Compound	Symmetry	System	Theory	Remark	Result	experiment
1T-vanadium(IV) sulfide	-	-	r2SCAN+D3(BJ)	-	density of states within about 0.2 eV of the Fermi level 0.729 states/eV per atom; mean Fermi velocity 3.104 10⁵ m/s	-
cubic perovskite CsCaF3	Pm-3m	Sr substituting for Ca, 1 in 7	DFT-PBEsol	-	lattice constant a 4.531 Å; mean distance from the doped site to its 6 nearest neighbours 2.364 Å; change in volume per atom 2.284 %	-
TiSiCO6	P2, no. 3	-	DFT-PBE	-	volume 13.7 Å³ per atom	-
RuAl2	I4/mmm, no. 139	substitutional Au impurity at the Ru site (AuRu), 1 out of 9	DFT (LDA)	doubtful: the moment doesn't fit the electron count, so bands are partly filled on this k-mesh	net spin moment of the cell 0.524 μB; largest spin moment on one atom 0.082 μB	-
ZrTi2N3	P-3m1, no. 164	neutral N vacancy (VN) (next to 6 Ti), 24 atoms/cell	DFT-PBE	-	density of states within about 0.4 eV of the Fermi level 0.440 states/eV per atom	-
α-cristobalite SiO2	P41212	(001) surface, 8.6 Å film	DFT (LDA)	-	ionization potential 8.20 eV	SiO2 (amorphous): ionisation energy 9.4 eV
In3Ga2Sb2As3	Cm	neutral In-on-Ga antisite (next to 1 As and 3 Sb), 30-atom cell, from the pure elements	PET-OMat-S (machine-learned potential)	-	formation energy 0.21 eV	-
Tl2NiSnTe4	I-42m, no. 121	-	DFT-PBEsol	-	density of states within about 0.2 eV of the Fermi level 0.809 states/eV per atom; spin polarisation near the Fermi level -15.12 %; largest spin moment on one atom 0.293 μB	-
(11-20)-oriented SnGe surface	P63/mmc, no. 194	6.2 Å thick film	DFT-PBE	-	mean distance to the nearest neighbour 2.824 Å; distance between the film's outermost nuclei 4.289 Å; shortest distance between two atoms 2.783 Å	-
In3Ga5Se8	Cm, no. 8	isolated sheet, number of layers: 2	PET-OMAD-S+D3(BJ) (machine-learned potential)	-	cleavage energy 0.48 J/m²	-
Mg4ZnCd2O7	Cm, no. 8	-	SevenNet-l3i5 (machine-learned potential)	-	transverse speed of sound in a polycrystal 3.530 km/s; elastic Debye temperature 528.0 K	-
wurtzite zinc telluride	P63mc, no. 186	substitutional Mg impurity at the Zn site (MgZn), 1-in-18 doping, with +0.8% equibiaxial strain parallel to (0001)	HSE03	-	calculated widest gap near the Fermi level 1.851 eV; calculated gap between filled and empty levels 1.851 eV	ZnTe (P63mc): band gap 2.3 eV (nanostructure, micro-photoluminescence of single nanowires at room temperature)
AlRhCo2	Pmmm, no. 47	-	DFT (LDA)	-	density of states within about 0.2 eV of the Fermi level 1.454 states/eV per atom; mean Fermi velocity 2.059 10⁵ m/s; largest spin moment on one atom 0.001 μB	-
Sn3In	Pm-3m	neutral C interstitial, 32-atom cell	DFT-PBE	doubtful	density of states within about 0.4 eV of the Fermi level 0.492 states/eV per atom	-
TaVTi2O8	Immm	-	DFT-PBE	-	density of states within about 0.4 eV of the Fermi level 0.337 states/eV per atom; spin polarisation near the Fermi level 83.97 %; largest spin moment on one atom 1.600 μB; energy of mixing from TaTiO4 and VTiO4 in the Cmmm structure -59.97 meV/atom	-
niobium(IV) sulfide	P-3m1, no. 164	isolated sheet, number of layers: 3	PBE+D3(BJ)	-	work function 5.37 eV	-
β-gallium monosulfide	P63/mmc, no. 194	-	PBE+D3(BJ)	-	mean electron effective mass 0.59 electron masses	-
RuNi2Si6	P-3m1	(10-10) surface, 6.7 Å film	DFT-PBEsol	-	density of states within about 0.2 eV of the Fermi level 0.409 states/eV per atom	-
MgCdZn2O4	P3m1, no. 156	neutral Zn vacancy (VZn) (site 4 of 4), 48 atoms/cell	DFT (LDA)	doubtful: the moment doesn't fit the electron count, so bands are partly filled on this k-mesh	net spin moment of the cell 1.528 μB; largest spin moment on one atom 0.280 μB	-
In2Cu	Fm-3m, no. 225	-	PBEsol+D3(BJ)	doubtful	density of states within about 0.4 eV of the Fermi level 0.318 states/eV per atom	-
Na2CoSnO4	C2/m, no. 12	neutral Sn vacancy (VSn), 32-atom cell, chemical potentials of the pure elements	DFT-PBE	doubtful	formation energy 3.77 eV	-
(001)-oriented MoAl12 surface	Im-3, no. 204	7.5 Å thick film	DFT-PBEsol	-	work function 4.12 eV	-
Ga2TeSe	-	sheet	DFT-PBEsol	-	mean distance to the nearest neighbour 2.489 Å; height between the outermost atoms 5.122 Å; lattice constant a 3.909 Å; lattice constant b 6.728 Å; mean distance from Te to its 3 nearest neighbours 2.644 Å; mean distance from Se to its 3 nearest neighbours 2.483 Å	-
InGaBi2	-	(001) film, about 15 Å thick, with Sb for the outermost Bi	DFT-PBE	-	work function 4.79 eV	-